Simulation summary

tetragonal LaCu2Si2 [I4/mmm] was studied in DFT-LDA, where its calculated energy band gap equals 0.0 eV. In experiments on it, the band gap is 0 eV (ThCr2Si2 type, a metal, no gap).
monoclinic Sr2ZrPbO6 [C2/m] was studied in GGA-PBEsol, where its calculated energy band gap equals 2.0 eV.
orthorhombic RbTlTe [Pnma] was studied in HSE, where its calculated energy band gap equals 1.7 eV.
Within HSE06@PBE, hexagonal In2Si3O9 [P6_3/mcm] is found to have a calculated energy band gap of 4.2 eV.
Within PBE+D4, rhombohedral BiSbS3 [R3m] is found to have a calculated energy band gap of 0.2 eV.
tetragonal Zr2N2O [I4/mmm] (under an applied pressure of 3 GPa) was studied in GLLB-SC, where its calculated energy band gap equals 3.4 eV.
A nanosheet of ScBiSb2Te6 (in-plane εxx = εyy = +1%) was studied in GGA-PBE, where its calculated energy band gap equals 0.8 eV.
SiS2-type beryllium chloride was studied in GLLB-SC, where its calculated energy band gap equals 10.4 eV.
Within HSE06@PBE, rhombohedral ordered In0.25Ga0.75BO3 [R32] ((0001)-plane biaxial strain: -1.6%) is found to have a calculated energy band gap of 4.2 eV.
SnO2 [P3121] was studied in HSE06@PBE, where its calculated energy band gap equals 3.4 eV. In the lab, SnO2 (P42/mnm) shows a band gap of 3.7 eV (n-type).
Within revPBE, tetragonal MoVN2 [P4/mmm] (under an applied pressure of 2.5 GPa) is found to have a calculated energy band gap of 0.0 eV.
Sb4SeTe5 [Cm] was studied in r²SCAN+rVV10, where its calculated energy band gap equals 0.4 eV.
CdZn3Se3Te [Cm] (-3.6% uniaxial strain along [010], other dimensions held) was studied in PW91, where its calculated energy band gap equals 0.3 eV.
Ti3MoRuCo [P4mm] (+1% biaxial strain in the (001) plane) was studied in DFT-LDA, where its calculated energy band gap equals 0.0 eV.
Within GGA-PBE, pyrite-type ruthenium disulfide [Pa-3] is found to have a calculated energy band gap of 0.5 eV. When RuS2 (Pa-3) is measured, the band gap is 1.4 eV (laurite, approximate value).
orthorhombic BaTiSe2H2 [Pmm2] was studied in GGA-PBE, where its calculated energy band gap equals 0.7 eV.
Within PBE+D3(BJ), 2H-WSSe [P6_3mc] ((0001)-plane biaxial strain: +2%, cell clamped out of plane) is found to have a calculated energy band gap of 0.8 eV. When WSSe (P3m1) is measured, the optical gap is 1.84 eV (film, 1 layer, photoluminescence band centre).
Within GLLB-SC, monoclinic Ta3VO10 [Pm] ((001)-plane biaxial strain: +3.6%) is found to have a calculated energy band gap of 2.9 eV.
monoclinic ordered PtIrGe0.5Si1.5 [Pm] (lattice parameters set to Pt2Ni2GeSi3 values) was studied in GGA-PBEsol, where its calculated energy band gap equals 0.0 eV.
monoclinic Hf3Zr4N7 [C2/m] ((100)-plane biaxial strain: +2%) was studied in r²SCAN, where its calculated energy band gap equals 0.0 eV.
tetragonal LiBeAs [P4/nmm] (uniaxial strain ∥ [100]: +2%, transverse dimensions constant) was studied in GW (G0W0 from PBE), where its calculated energy band gap equals 1.5 eV.
hexagonal zinc telluride [P6_3mc] (uniaxial strain ∥ [0001]: +1%, transverse dimensions constant) was studied in r²SCANh, where its calculated energy band gap equals 2.4 eV. As measured, unstrained ZnTe (F-43m) has a band gap of 2.28 eV (298 K).
orthorhombic ordered Ca0.5Sr0.5TiO3 [Pmm2] was studied in GGA-PBEsol, where its calculated energy band gap equals 2.0 eV.
Within GGA-PBEsol, hexagonal BaLa3As3S [P-6m2] is found to have a calculated energy band gap of 0.8 eV.
AlIn2Ga3N6 [Cm] (+1% uniaxial strain along [100]) was studied in HSE06@PBE, where its calculated energy band gap equals 2.0 eV.
Within HSE06@PBE, thallium indium disulfide-II is found to have a calculated energy band gap of 1.0 eV. When TlInS2 (layered, C2/c) is measured, the band gap is 2.28 eV (fundamental absorption edge).
Within GGA-PBE, a nanosheet of TiSnS2Se2 (in-plane εxx = εyy = +1.5%) is found to have a calculated energy band gap of 0.0 eV.
Within B3LYP, anatase titanium dioxide [I4_1/amd] is found to have a calculated energy band gap of 3.9 eV. In experiments on TiO2 (I41/amd), the band gap is 3.2 eV (anatase, bulk).
GaB2As3 [Imm2] (+1% biaxial strain in the (001) plane) was studied in HSE06@PBE, where its calculated energy band gap equals 1.2 eV.
Within HSE06@PBE, a nanosheet of gallium telluride is found to have a calculated energy band gap of 2.0 eV.
pyrite-type magnesium ditelluride ((111)-plane biaxial strain: +1.5%, cell clamped out of plane) was studied in HSE06@PBE, where its calculated energy band gap equals 1.8 eV.
Within GW (G0W0 from LDA), rock-salt CsCl [Fm-3m] (at 6 GPa) is found to have a calculated energy band gap of 7.3 eV. Measurements on CsCl (CsCl type, Pm-3m) at ambient pressure find a band gap of 8.3 eV (mostly low-temperature values).